First-principles data

| Formula | Symmetry | Case | Functional | Remark | Result | experimental value |
|---|---|---|---|---|---|---|
| monoclinic Cd5HgSe6 | Cm, monoclinic | uniaxially strained by +2.4% along [100] | DFT (PBEsol) | - | volume 29 Å³ per atom | - |
| CsCl-type RuSi | Pm-3m | - | RPBE | - | Poisson's ratio (Hill average) 0.317; longitudinal speed of sound in a polycrystal 6.801 km/s; transverse speed of sound in a polycrystal 3.522 km/s; elastic Debye temperature 501.5 K | - |
| orthorhombic ordered Sn0.25Ge0.25Si0.5O2 | Cmmm, orthorhombic | pressurized to 20 GPa | DFT (PBEsol) | - | hole mass (harmonic mean over directions) 1.242 m_e | - |
| rhombohedral BiSbSeTe2 | R3m, rhombohedral | +2.4% (0001) biaxial strain | PBE+D3(BJ) | - | lowest optical phonon at the zone centre (negative if imaginary) 44.14 cm⁻¹ | - |
| PdCoNi6 | P4/mmm | - | DFT (PBEsol) | - | density 9.801 g/cm³; mean distance to the nearest neighbour 2.449 Å; lattice constant a 3.533 Å; lattice constant c 7.023 Å; mean distance from the Pd site to its 12 nearest neighbours 2.533 Å | - |
| trigonal ordered Ga0.625Al0.375N | P3m1, trigonal | - | DFT (PBE) | - | lowest optical phonon at the zone centre (negative if imaginary) 65.37 cm⁻¹; mean electronic relative permittivity 5.382; long-wavelength refractive index (mean over directions) 2.320; birefringence (extraordinary less ordinary index) 0.035 | - |
| tetragonal Ni2PtPd | I4/mmm, tetragonal | - | DFT-LDA | - | magnetic moment 0.5 μB per atom | - |
| TiNbSi2 | Immm | - | DFT (PBEsol) | - | volume 15 Å³ per atom | - |
| hexagonal Co3Fe | P-6m2, hexagonal | - | DFT (PBEsol) | - | magnetic moment 1.9 μB per atom | - |
| tetragonal In5Bi3 | I4/mcm, tetragonal | - | DFT (r2SCAN) | - | volume 29 Å³ per atom | - |
| cubic iron monoaluminide (FeAl) | Pm-3m, cubic | pressurized to 5 GPa | DFT (r2SCAN) | - | magnetic moment 0.4 μB per atom | - |
| monoclinic Sc5InN6 | C2/m, monoclinic | biaxially strained by +1.6% in the (001) plane, cell otherwise fixed | PET-OMAD-S (machine-learned potential) | - | energy relative to the unstrained cell 8.292 meV/atom; mean in-plane stress, positive in tension 7.002 GPa | - |
| trigonal W2SnReS8 | P3m1, trigonal | - | DFT-LDA | doubtful: it includes the strain energy of another functional's geometry | formation energy -0.6 eV per atom | - |
| zinc-blende lead(II) telluride | F-43m, cubic | - | GW (G0W0 from LDA) | - | calculated band gap 1.2 eV | PbTe (rock salt, Fm-3m): band gap 0.19 eV (4 K, earlier experiment) |
| rhombohedral LaY2ScO6 | R3, rhombohedral | - | AM05 | - | electron effective mass 0.92 electron masses | - |
| trigonal In2AlP2As | P3m1, trigonal | - | DFT (PBEsol) | - | lowest optical phonon at the zone centre (negative if imaginary) 41.62 cm⁻¹ | - |